With HSE06, we obtain for Ge4SiSn3 [No. 8] (at 0.5 GPa) a volume per atom of 26.7 Å^3/atom. Calculations on LuNi2Si2 [No. 139] (uniaxial strain ∥ [100]: -1%) with HSE06 yield a volume per atom of 14.3 Å^3/atom. Calculations on AuHTe [No. 2] with HSE06+D3(BJ) yield a volume per atom of 22.4 Å^3/atom. Calculations on Cs3Au3P2 [R-3m] with MACE-MPA-0 (machine-learned potential) yield a volume per atom of 35.8 Å^3/atom. Calculations on Cu2LaMg [No. 225] (+2.4% equibiaxial strain in (111)) with PET-OMAD-S (machine-learned potential) yield a volume per atom of 20.3 Å^3/atom. With r2SCAN, we obtain for Cd4SSe2Te [No. 10] a volume per atom of 23.6 Å^3/atom. With vdW-DF-C09, we obtain for Al3Cu2Rh [No. 123] a volume per atom of 13.2 Å^3/atom. With PET-OMAD-S (machine-learned potential), we obtain for AgPd3Ta6 [No. 38] a volume per atom of 16.6 Å^3/atom. With TM, we obtain for Cr3Ge2Sn [No. 191] a volume per atom of 15.6 Å^3/atom. With r2SCAN-L, we obtain for In4Ni3Pd [No. 229] a volume per atom of 16.1 Å^3/atom. Calculations on CHf2Sn [No. 160] with PBEsol yield a volume per atom of 17.0 Å^3/atom. With optB88-vdW, we obtain for Hf3S2Se2Te2 [No. 156] a volume per atom of 26.1 Å^3/atom. With AM05, we obtain for CsKGa2Pb2 [P4mm] a volume per atom of 35.2 Å^3/atom. With vdW-DF2, we obtain for Ga2MgSe3Te [No. 1] a volume per atom of 30.2 Å^3/atom. When GeO2 (P42/mnm) is measured, the volume is 9.26 Å³/atom (diffraction). With r2SCAN-L, we obtain for alpha-cristobalite GeO2 [P41212] a volume per atom of 14.3 Å^3/atom. Calculations on CGeSi2 [No. 42] with SCAN+rVV10 yield a volume per atom of 16.2 Å^3/atom. Calculations on AsB5P2Sb2 [No. 160] with LDA yield a volume per atom of 14.1 Å^3/atom. With LDA, we obtain for Pd2Cu2Sn [I4mm] a volume per atom of 14.3 Å^3/atom. When PdSe (P42/mbc) at ambient pressure is measured, the volume is 19.50 Å³/atom (153 K, diffraction). Calculations on palladium monoselenide [No. 131] (at 6 GPa) with vdW-DF2 yield a volume per atom of 23.0 Å^3/atom. Calculations on Cu3Ga [No. 221] with HSE06 yield a volume per atom of 12.6 Å^3/atom. With LDA, we obtain for GeS4Sn [No. 82] (+3% equibiaxial strain in (100)) a volume per atom of 24.3 Å^3/atom. Calculations on VAlB [Cmcm] with optPBE-vdW yield a volume per atom of 11.1 Å^3/atom. Calculations on BeCdTe3Zn [No. 9] with SevenNet-0 (machine-learned potential) yield a volume per atom of 29.0 Å^3/atom. Calculations on tetragonal strontium hafnium oxide [No. 140] (+2% equibiaxial strain in (001)) with optB88-vdW yield a volume per atom of 14.2 Å^3/atom. Experimentally, SiC (24-layer polytype, R3m) has a volume of 10.37 Å³/atom (diffraction). With LDA, we obtain for 4H-carborundum [No. 186] (starting from the P63mc structure) a volume per atom of 10.1 Å^3/atom. With r2SCAN, we obtain for InMoNi6 [No. 123] a volume per atom of 12.1 Å^3/atom. Calculations on AlInSc [No. 216] with r2SCAN+rVV10 yield a volume per atom of 22.7 Å^3/atom. With HSE06, we obtain for Nb5Zn [No. 65] a volume per atom of 17.3 Å^3/atom. With HSE12, we obtain for Al2BaPt2 [No. 139] a volume per atom of 21.8 Å^3/atom. Calculations on Ge4Sn [No. 12] with GFN1-xTB (tight binding) yield a volume per atom of 25.7 Å^3/atom. Calculations on Al2B2GaSb5 [No. 160] with vdW-DF2 yield a volume per atom of 27.3 Å^3/atom. Calculations on HgO3Sr2 [No. 166] with PBEsol yield a volume per atom of 18.8 Å^3/atom.